First-principles data

Crystal	Space group	System	Theory	Result	lab value
W$_2$Ni$_{15}$AlSb$_2$	R$\bar{3}$m, No. 166	-	DFT (r2SCAN)	net magnetization 0.00 μB/atom	-
calcium tellurate (CaTeO$_4$)	P2/c, No. 13	-	DFT (r2SCAN)	atomic volume 13.2 Å³ per atom	CaTeO4 (Pna21): volume = 16.87 Å³/atom (293 K, diffraction)
IrSiS	P2$_1$/c, No. 14	-	derived from a search for surface states (r2SCAN)	semi-local surface gap normalised to the bulk value, E$_g$,surf/E$_g$,bulk 72 %	-
Ba$_3$SrTi$_4$O$_{12}$	I4mm, No. 107	-	a switching path (energies and Berry phases in r2SCAN)	ideal polarisation reversal field 2.1 MV/cm	-
HfRuTe$_4$	Pnma, No. 62	-	r2SCAN+rVV10	formation enthalpy -0.53 eV atom⁻¹	-
Mg$_5$Zn$_{11}$O(OH)$_{15}$F$_{15}$	P1, No. 1	(111) slab	DFT (r2SCAN)	surface formation energy 0.61 J/m²	-
Sc17Ti4Ta4C21	P-1	-	DFT (r2SCAN)	atomic volume 13.3 Å³ per atom	-
Ba$_3$Ta$_6$Si$_4$O$_{26}$	P$\bar{6}$2m, No. 189	(0001) slab	DFT (r2SCAN)	valence band maximum below the vacuum level 5.56 eV	-
Na$_2$Hf$_8$(CN$_2$)$_5$N$_8$	R$\bar{3}$m, No. 166	-	DFT (r2SCAN)	mass density 7.24 g/cm^3; decomposition energy (negative if stable) 34 meV atom⁻¹; E$_{coh}$ per atom 6.55 eV atom⁻¹	-
Ba2(PO4)I	Pbcm	-	r2SCAN+rVV10	net magnetization 0.00 μB/atom	-
hafnium titanate (HfTiO$_4$)	P2$_1$/c, No. 14	-	DFT (r2SCAN)	bulk modulus B 218 GPa	HfTiO4 (columbite-type (alpha-PbO2), disordered cations, Pbcn): bulk modulus = 147 GPa (ceramic, 300 K, high-pressure x-ray diffraction)
Os$_2$TiGe	Fm$\bar{3}$m, No. 225	-	DFT (r2SCAN)	atomic volume 14.1 Å³ per atom	-